Simulation summary

| Compound | Symmetry | System | Functional | Remark | Result | expt. |
|---|---|---|---|---|---|---|
| rock salt ZrC | - | - | r2SCAN | - | density 6.56 g/cm³; energy above competing phases -65 meV/atom; cohesive energy 7.65 eV/atom; states at Fermi level 0.13 per eV per atom | density = 6.6 g/cm³ (cubic, 293 K), cohesive energy = 7.92 eV per atom (cubic, atomization energy from thermochemical data at 298 K) |
| trigonal magnesium bromide (0001) on top of trigonal Ho2O2Se(0001) | - | - | r2SCAN+rVV10 | - | work of separation 0.349 J/m²; shortest distance across 3.37 Å; interface dipole -0.570 eV | - |
| β-Ga1.75Al0.25O3–β-AlGa0.75In0.25O3 heterointerface, (001) orientation, at the in-plane lattice constant of β-AlGa0.75In0.25O3 | - | - | a dielectric-dependent hybrid with spin–orbit coupling | this method failed a lab check: barrier for holes | hole barrier from the first layer into the second 0.144 eV | - |
| In0.375Ga0.625As0.875Sb0.125/Al0.625Ga0.375As0.5Sb0.5 on InP(001) | - | - | HSE06 with spin–orbit coupling | - | electron barrier from the first layer into the second 0.979 eV; hole barrier from the first layer into the second 0.0767 eV; computed first layer's gap 0.502 eV; computed second layer's gap 1.56 eV | - |
| rhombohedral RbHoSe2(10-14)/tetragonal InGaAs2(100) [zincblende (110)] junction | - | - | r2SCAN+rVV10 with HSE06 band edges | 4f levels left out | valence offset (film less substrate) -0.707 eV; conduction offset (film less substrate) 1.30 eV | - |
| orthorhombic chromium monoboride (010) on top of orthorhombic germanium monosulfide (100) | - | - | r2SCAN+rVV10 | - | shortest distance across 2.10 Å; interface dipole 0.746 eV | - |
| cubic gadolinium oxide (110) on top of orthorhombic indium phosphate (001) | - | - | r2SCAN+rVV10 | - | interface dipole -1.89 eV | - |
| anatase HfO2 | I41/amd | - | r2SCAN | - | volume 14.0 Å³/atom | HfO2 (P21/c): volume = 11.53 Å³/atom (diffraction) |
| Pnma SrSnO3(010) on Fm-3m CaSe(100) | - | - | r2SCAN+rVV10 with HSE06 band edges | - | valence offset (film less substrate) -2.70 eV; conduction offset (film less substrate) -1.98 eV | - |
| orthorhombic Pd4P | Cmmm | (010)-oriented surface | r2SCAN | - | surface energy 1.36 J/m2 | - |
| cubic barium fluoride (110) on top of tetragonal CdZnTe2(100) [zincblende (110)] | - | - | r2SCAN+rVV10 | - | work of separation 0.589 J/m²; shortest distance across 2.03 Å; interface dipole -1.64 eV | - |
| In0.375Ga0.625As0.4375Sb0.5625–In0.5625Al0.4375As0.6875Sb0.3125 heterointerface, (001) orientation, at the in-plane lattice constant of InAs | - | - | HSE06 with spin–orbit coupling | - | electron barrier from the first layer into the second 0.239 eV; hole barrier from the first layer into the second 0.320 eV; computed first layer's gap 0.323 eV; computed second layer's gap 0.882 eV | - |